Simulation summary

Q: What does HSE06 give for PtS in P4$_{2}$/mmc (-1.6% isotropic strain within the (110) plane)?
A: The theoretical minimum direct band gap is 1.911 eV, the ΔE vs. the undeformed cell is 4.832 meV per atom and the average in-plane stress (tensile positive) is -2.584 GPa.
As measured, unstrained PtS (P42/mmc) has an optical gap of 0.8 eV (298 K).

Task: estimate the B3LYP result for SnHf2SiO8 in C2/m (on the lattice of SnGe2SiO8).
Answer: theoretical minimum direct band gap 4.819 eV

Task: estimate the PBEsol+D3(BJ) result for LaCsTe$_{2}$ in R3m (+2.4% uniaxial deformation along [11-20]).
Answer: theoretical minimum direct band gap 1.988 eV

Task: estimate the HSE06 result for tetragonal CdCu$_{2}$GeSe$_{4}$ (uniaxial [100] strain of +1.6%, laterally clamped).
Answer: theoretical minimum direct band gap 0.808 eV
In the lab, unstrained CdCu2GeSe4 (I-42m) shows a band gap of 1.29 eV (300 K).

Q: What does ωB97X give for AlMgLiO$_{3}$ in Imm2?
A: The theoretical minimum direct band gap is 12.56 eV.

Task: estimate the WC result for ZrMgN$_{2}$ in R-3m.
Answer: theoretical minimum direct band gap 2.015 eV

Q: What does r²SCAN give for NaTe in P-1?
A: The theoretical minimum direct band gap is 0.985 eV.

Task: estimate the HSE06 result for Cs2MgC2O6 in R-3m.
Answer: theoretical minimum direct band gap 5.535 eV

Q: What does HSE06 give for HfIn$_{2}$ZnO$_{6}$ in R3?
A: The theoretical minimum direct band gap is 4.016 eV.

Q: What does HSE06 give for vacancy-ordered double perovskite HfCs$_{2}$Br$_{6}$ (starting from the Fm-3m structure)?
A: The theoretical minimum direct band gap is 4.408 eV.

Q: What does HISS give for Cs$_{2}$GeF$_{2}$Cl$_{4}$ in I4/mmm (at 1 GPa)?
A: The theoretical minimum direct band gap is 5.081 eV.

Q: What does PBE0 give for FrAuSe in Cmcm?
A: The theoretical minimum direct band gap is 2.818 eV.

Q: What does HSE06 give for marcasite FeS2 in Pnnm (-0.75% biaxial strain in the (001) plane)?
A: The theoretical minimum direct band gap is 3.047 eV.

Q: What does r²SCAN give for InGa2As3 in C2221?
A: The theoretical minimum direct band gap is 0.552 eV.

Q: What does HSE06 give for KCu3S2 in P-3m1?
A: The theoretical minimum direct band gap is 2.668 eV.
In the lab, KCu3S2 (C2/m) shows a band gap of 1.46 eV (powder, UV-vis absorption).

Q: What does evGW0@r2SCAN give for Pb$_{2}$CdS$_{3}$ in Immm (+1.6% biaxial strain parallel to (001), zero out-of-plane strain)?
A: The theoretical minimum direct band gap is 1.834 eV.